Simulation summary

- GaN [P-6m2]: r2SCAN+rVV10 lowest optical-branch frequency at the BZ center (negative for an imaginary mode) -113.3 cm-1
- karelianite (vanadium trioxide): MACE-MPA-0 (machine-learned potential) (remark: doubtful: it relaxed to a cell whose proportions differ from the given one's by over 8%) cell volume per atom 11 Å^3/atom; vs experiment: volume 9.91 Å³/atom (diffraction)
- MgPbO₂ [Amm2, no. 38], (010) biaxial strain, ε∥ = -1.5%, ε⊥ = 0: PBE effective mass of electrons 0.39 m₀
- ZrSiGeC [R3m]: PET-OMAD-S (machine-learned potential) c44 10.22 GPa, VRH Poisson's ratio 0.413, polycrystalline P-wave velocity 5.448 km/s, transverse wave speed cT in a polycrystalline solid 2.099 km/s, θD from elastic constants 268.7 K
- BaSrIn₂As₂ [Pm, no. 6]: PBE calculated electronic band gap 0.3 eV
- Mg₂B [P4₂/mnm, no. 136]: PET-MAD-S 1.6 (machine-learned potential) cell volume per atom 18 Å^3/atom
- MgCdZnO₃ [P3m1, no. 156], biaxial ε∥ = -1%, (112̄0) plane: GW (G0W0 from PBE) calculated electronic band gap 2.4 eV
- NiCu3 [I4/mmm]: PBEsol density of states within about 0.2 eV of the Fermi energy 0.445 states/eV per atom, avg. Fermi velocity vF 5.655 10⁵ m/s, Drude plasma energy ħω_p averaged over directions 6.193 eV, ωp (basal plane) 6.032 eV, bare c-axis plasma frequency ωp,c 6.504 eV, (ρλ)_avg over directions 8.102 10⁻¹⁶ Ω m²
- TiSiC₂ [P4̄m2, no. 115]: r2SCAN+rVV10 cell volume per atom 12 Å^3/atom
- MoMn₅Ir₂ [Amm2, no. 38], (010) biaxial strain, ε∥ = +1.6%, ε⊥ = 0: PBEsol density of states within about 0.2 eV of the Fermi energy 1.157 states/eV per atom, strain energy 13.45 meV per atom, half-trace of the in-plane stress tensor (compression negative) 11.04 GPa
- Sr₂HfRuO₆ [I4/m, no. 87]: LAK density of states within about 0.2 eV of the Fermi energy 0.277 states/eV per atom, spin polarization P close to the Fermi level -100 %, largest atomic spin magnetic moment 1.430 μ_B
- AgInI₂, two-dimensional (2D) nanosheet, uniaxial ε = +1.6% along the shortest lattice translation: LDA calculated electronic band gap 1.7 eV
- Cu3Au-type HfRh₃, biaxial ε∥ = -2.4%, (001) plane: r²SCAN density of states within about 0.2 eV of the Fermi energy 0.823 states/eV per atom, avg. Fermi velocity vF 4.612 10⁵ m/s, strain energy 20.83 meV per atom, half-trace of the in-plane stress tensor (compression negative) -9.567 GPa
- zirconium monosilicide [Fm3̄m, no. 225]: LDA+SOC density of states within about 0.2 eV of the Fermi energy 0.249 states/eV per atom, avg. Fermi velocity vF 4.082 10⁵ m/s
- ordered Zr₀.₁₂₅Ti₀.₈₇₅N [C2/m, no. 12], biaxial ε∥ = -0.5%, (001) plane: PBEsol cell volume per atom 10 Å^3/atom
- SiCN₂H₅BrCl₂ [Pmm2, no. 25], at a pressure of 2 GPa: rev-vdW-DF2 directionally averaged hole effective mass (harmonic mean) 0.178 m₀